First-principles data

[HSE06@PBE] Pb2SSe (No. 166): computed widest band gap in the vicinity of the Fermi level = 0.776 eV, computed E_LUMO − E_HOMO = 0.776 eV; vs measured: PbS0.5Se0.5 (alloy, Fm-3m): band gap = 0.33 eV (300 K)
[DFT (PBE)] CuAu-ordered InGaP2 (P-4m2): average volume per atom = 23.5 Å3/atom
[DFT (PBE)] Na2Ag2SeS (P4mm): average volume per atom = 21.3 Å3/atom
[hybrid DFT (HSE06)] lanthanum metaphosphate (LaP3O9) (No. 20): computed widest band gap in the vicinity of the Fermi level = 7.560 eV, computed E_LUMO − E_HOMO = 7.560 eV
[HSE06@PBE] SnGeO4 (No. 65): computed widest band gap in the vicinity of the Fermi level = 2.434 eV, computed E_LUMO − E_HOMO = 2.434 eV
[DFT (PBEsol)] silver diphosphide (AgP2) (No. 14), (001) surface plane, 14.2 Å thick film: average nearest-neighbour interatomic distance = 2.261 Å, separation of the film's two opposite outermost atomic planes = 13.12 Å, smallest interatomic separation = 2.106 Å
[DFT (PBEsol)] AlGa2In3As6 (No. 156), substitutional tin on the arsenic site (site 6 of 6), 1/18 substitution: computed E_LUMO − E_HOMO = 0.000 eV
[DFT (PBE)] SrCaPBr (P4/mmm), (110) surface, 12.3 Å film: electron affinity (EA) = 2.15 eV
[DFT (PBE)] (100)-oriented Pd2YSb2 surface (No. 129), 8.9 Å thick film: average nearest-neighbour interatomic distance = 2.743 Å, separation of the film's two opposite outermost atomic planes = 7.676 Å, smallest interatomic separation = 2.706 Å
[HSE06@PBE] Al2GaIn2As5 (No. 8), neutral gallium on the indium site (site 2 of 2), calculated in a cell of 30 atoms: computed widest band gap in the vicinity of the Fermi level = 0.927 eV, computed E_LUMO − E_HOMO = 0.927 eV
[PET-OMat-S+D3(BJ) (machine-learned potential)] In2ScGaAl2N6 (Cm): formation energy per atom = -0.87 eV per atom
[vdW-DF-cx] WSiC2 (No. 156), substitutional tantalum on the tungsten site (site 1 of 2), 1/8 substitution (remark: doubtful: it includes the strain energy of another functional's geometry): substitution energy E_sub = -0.94 eV